Simulation summary

formula & space group & system & theory & remark & result & lab value \\
\hline
In2GaN2As & P3m1 & - & PBEsol & - & E$_{f}$ 0.05 eV/atom & - \\
InAlO$_{3}$ & No. 161 & +1% biaxial strain parallel to (11$\bar{2}$0) & MACE-MPA-0+D3(BJ) (machine-learned potential) & - & total energy per atom referenced to zero strain 1.893 meV/atom; average in-plane stress (tensile positive) 2.895 GPa & - \\
Hf$_{4}$Sn$_{2}$SiGeO$_{16}$ & No. 115 & - & PBE & - & calculated band gap 3.36 eV & - \\
LaYO3 & P-3m1 & - & MACE-MPA-0+D3(BJ) (machine-learned potential) & - & E$_{f}$ -3.69 eV/atom & - \\
ordered PbS$_{0.8}$Se$_{0.2}$ & No. 166 & - & PBE & - & atomic volume 27.7 Å^3/atom & - \\
Ta$_{5}$WC$_{6}$ & No. 12 & - & PET-OMat-S (machine-learned potential) & - & Voigt–Reuss–Hill shear modulus 176.9 GPa; VRH Young's modulus 449.8 GPa; ν$_{VRH}$ 0.272; v$_{L}$ (polycrystal) 6.242 km/s; transverse sound velocity v$_{t}$ of the polycrystalline aggregate 3.495 km/s; Debye temperature Θ$_{D}$ from the average sound velocity 519.4 K & - \\
In$_{4}$Ga$_{3}$BN$_{8}$ & No. 6 & - & GFN1-xTB (tight binding) & - & atomic volume 13.9 Å^3/atom & - \\
Ta$_{2}$NbAl$_{6}$ & No. 21 & - & MACE-MPA-0 (machine-learned potential) & without LO-TO splitting & ω$_{max}$(Γ) 337 cm⁻¹ & - \\
CoAl3 & P4/mmm & +0.8% biaxial strain in the (001) plane & LDA & - & atomic volume 13.6 Å^3/atom & - \\
CrFeCN & No. 156 & -0.8% biaxial strain parallel to (0001) & PBEsol & - & calculated band gap 0.00 eV & - \\
Ca$_{2}$CdZnO$_{4}$ & No. 123 & - & SevenNet-l3i5 (machine-learned potential) & - & E$_{f}$ -2.01 eV/atom & - \\
TiO$_{2}$-II & - & -0.5% [001] uniaxial strain & PBEsol & - & unit-cell parameter a 4.547 Å; length of lattice vector b 5.502 Å; unit-cell parameter c 4.855 Å; volumetric mass density 4.368 g cm⁻³; average nearest-neighbor distance 1.866 Å; shortest bond length from Ti to its first coordination sphere 1.866 Å & TiO2 (Pbcn): a = 4.531, b = 5.501, c = 4.906 Å (powder, on the paper's own axes); unstrained TiO2 (srilankite, Pbcn): density = 4.37 g/cm³ \\
TiIr$_{3}$O$_{8}$ & No. 12 & +1.2% [010] uniaxial strain & PBE & - & density of states within about 0.4 eV of the Fermi energy 0.427 states/eV per atom; total energy per atom referenced to zero strain 1.763 meV/atom; uniaxial normal stress (compression negative) 4.176 GPa & - \\
3R-CaSi2 & R-3m & +1.2% biaxial strain in the (0001) plane & PET-OMat-S (machine-learned potential) & - & atomic volume 23.1 Å^3/atom & unstrained CaSi2 (P-3m1): volume = 22.25 Å³/atom (diffraction) \\
RbPbI2Br & Pmmm & at 1.5 GPa, started as Pmmm & r2SCAN & - & unit-cell parameter a 4.363 Å; length of lattice vector b 5.714 Å; unit-cell parameter c 8.340 Å; volumetric mass density 5.002 g cm⁻³; average nearest-neighbor distance 3.230 Å; closest interatomic contact involving lead 2.857 Å & - \\
Ta$_{2}$Nb$_{3}$MoC$_{6}$ & No. 156 & -1% biaxial strain parallel to (11$\bar{2}$0) & PBEsol & - & density of states within about 0.4 eV of the Fermi energy 0.367 states/eV per atom; total energy per atom referenced to zero strain 4.865 meV/atom; average in-plane stress (tensile positive) -7.293 GPa & - \\
Ba3CoO4F & I4/mcm & - & PBE+U & - & atomic volume 17.3 Å^3/atom & - \\
Ga$_{6}$Se$_{7}$ & No. 11 & - & HSE06@PBE & - & calculated min. direct gap 1.310 eV & - \\
NaLuSe$_{2}$ & No. 166 & - & optB88-vdW & - & lowest ω$_{opt}$(Γ) (< 0 if imaginary) 106.3 cm⁻¹ & - \\
rock-salt LaAs & - & - & PBE & doubtful & density of states within about 0.2 eV of the Fermi energy 0.099 states/eV per atom & - \\
GaB$_{5}$N$_{4}$P$_{2}$ & No. 38 & - & GFN1-xTB (tight binding) & - & m$_{e}$* 0.40 m₀ & - \\
ilmenite TiFeO$_{3}$ & - & +3% biaxial strain parallel to (0001) & optB88-vdW & - & density of states within about 0.2 eV of the Fermi energy 0.429 states/eV per atom; degree of spin polarisation around E$_{F}$ -100 %; max. atomic spin moment m$_{s}$ 3.579 μB & unstrained TiFeO3 (ilmenite, R-3): ordered moment = 4 μB (for Fe) \\
cubic perovskite BaMoO$_{3}$ & No. 221 & -2% biaxial strain parallel to (110) & vdW-DF-C09 & doubtful: the k-mesh, or the interpolation on it, may be too coarse & density of states within about 0.2 eV of the Fermi energy 0.363 states/eV per atom & - \\
α-Si3N4 & P31c & -3.6% biaxial strain in the (0001) plane & PBEsol & - & total energy per atom referenced to zero strain 40.88 meV/atom; average in-plane stress (tensile positive) -17.56 GPa & - \\
Li$_{2}$Ni$_{3}$F$_{8}$ & No. 166 & - & rev-vdW-DF2 & - & volumetric mass density 3.858 g cm⁻³; average nearest-neighbor distance 2.009 Å; unit-cell parameter a 5.898 Å; unit-cell parameter c 14.65 Å; average distance from the Ni site to its 6 nearest neighbors 2.010 Å & - \\
FePd$_{2}$PtNi$_{4}$ & No. 99 & +0.75% [001] uniaxial strain & r2SCAN & - & atomic volume 12.6 Å^3/atom & - \\
LaYGa2O6 & P4/mmm & - & PBE0@PBE & - & calculated min. direct gap 6.024 eV & - \\
TiSiC$_{2}$ & No. 156 & - & PET-MAD-S 1.6 (machine-learned potential) & - & second-order elastic constant C$_{44}$ 76.07 GPa; ν$_{VRH}$ 0.258; v$_{L}$ (polycrystal) 9.545 km/s; transverse sound velocity v$_{t}$ of the polycrystalline aggregate 5.453 km/s; Debye temperature Θ$_{D}$ from the average sound velocity 795.0 K & - \\
orthorhombic perovskite BaTiO$_{3}$ & - & +1.5% [001] uniaxial strain & GW (G₀W₀@PBEsol) & - & calculated band gap 3.94 eV & BaTiO3 (perovskite): band gap = 3.2 eV (approximate, undoped) \\
InGa$_{2}$PAs$_{2}$ & No. 156 & - & PBE & - & unit-cell parameter a 4.108 Å; unit-cell parameter c 10.12 Å; volumetric mass density 4.883 g cm⁻³; average nearest-neighbor distance 2.496 Å; shortest bond length from In to its first coordination sphere 2.577 Å; distance from In to its farthest first-shell neighbor 2.594 Å & - \\
GaB2N2P & P3m1 & - & SevenNet-l3i5 (machine-learned potential) & - & atomic volume 9.4 Å^3/atom & - \\
ScWC$_{2}$ & No. 194 & - & PBEsol & - & E$_{f}$ -0.45 eV/atom & - \\